Calculated properties

At the r2SCAN+rVV10 level, Be2ReO(OH)N2 [Pmn21] shows a shear modulus of 113 GPa and a Young's modulus of 286 GPa.

At the PBEsol level, CsTi4W6In4 [P4/mmm, #123] shows a shear modulus of 25 GPa and a Young's modulus of 65 GPa.

At the r2SCAN level, Ta3Si [Cmcm, #63] shows a shear modulus of 104 GPa and a Young's modulus of 268 GPa.

At the r2SCAN level, Ca6Zr7Tc(BO3)14 [R-3] shows a shear modulus of 57 GPa and a Young's modulus of 148 GPa.

According to r2SCAN, WNiSi [Pnma, #62] has a shear modulus of 110 GPa and a Young's modulus of 291 GPa.

According to r2SCAN+rVV10, In6Sb2As3P [P1, #1] has a shear modulus of 27 GPa and a Young's modulus of 69 GPa.

At the r2SCAN level, zinc rhodium oxide [Fd-3m, #227] shows a shear modulus of 63 GPa and a Young's modulus of 172 GPa.

According to r2SCAN+U, CaTiO3 [R-3] has a shear modulus of 66.6 GPa and a Young's modulus of 174 GPa. In the lab, CaTiO3 (Pnma) shows a shear modulus of 106 GPa (ultrasonic interferometry).

At the r2SCAN level, Ta3C2 [R3m] shows a shear modulus of 142 GPa and a Young's modulus of 365 GPa.

According to r2SCAN+rVV10, silver indium telluride [P-4m2, #115] has a shear modulus of 13 GPa and a Young's modulus of 37 GPa.

At the r2SCAN level, MnNi3Pt4 [I4/mmm, #139] shows a shear modulus of 95 GPa and a Young's modulus of 248 GPa.

At the r2SCAN+rVV10 level, Bi3O4I [Pna21, #33] shows a shear modulus of 15 GPa and a Young's modulus of 40 GPa.

According to r2SCAN, HfTiC2 [P4/mmm, #123] has a shear modulus of 190 GPa and a Young's modulus of 454 GPa.

At the r2SCAN+rVV10 level, Ta5S [P4/nmm, #129] shows a shear modulus of 70 GPa and a Young's modulus of 177 GPa.

At the r2SCAN+rVV10 level, gallium orthoarsenate [P21/c, #14] shows a shear modulus of 133 GPa and a Young's modulus of 334 GPa.

At the r2SCAN level, TaCoAs [Pnma] shows a shear modulus of 97 GPa and a Young's modulus of 254 GPa.

According to PBEsol, ZrCuGe [I4/mmm, #139] has a shear modulus of 87 GPa and a Young's modulus of 219 GPa.

According to r2SCAN+rVV10, Na2Y2Cd3 [I4/mmm] has a shear modulus of 13 GPa and a Young's modulus of 32 GPa.

At the r2SCAN level, scandium monosilicide [Cmcm, #63] shows a shear modulus of 74 GPa and a Young's modulus of 180 GPa.

At the r2SCAN level, Ag2CdSiS4 [Pc, #7] shows a shear modulus of 16 GPa and a Young's modulus of 44 GPa.

According to r2SCAN+rVV10, Ti4Al3Bi [P4/nmm, #129] has a shear modulus of 39 GPa and a Young's modulus of 98 GPa.

According to r2SCAN+D4, aluminum monosulfide [P63/mmc, #194] has a shear modulus of 20 GPa and a Young's modulus of 51 GPa.

According to r2SCAN, Ba2Cu5Si2 [Cmcm] has a shear modulus of 25 GPa and a Young's modulus of 66 GPa.

According to r2SCAN+U, MnTi23O48 [Cm] has a shear modulus of 67 GPa and a Young's modulus of 181 GPa.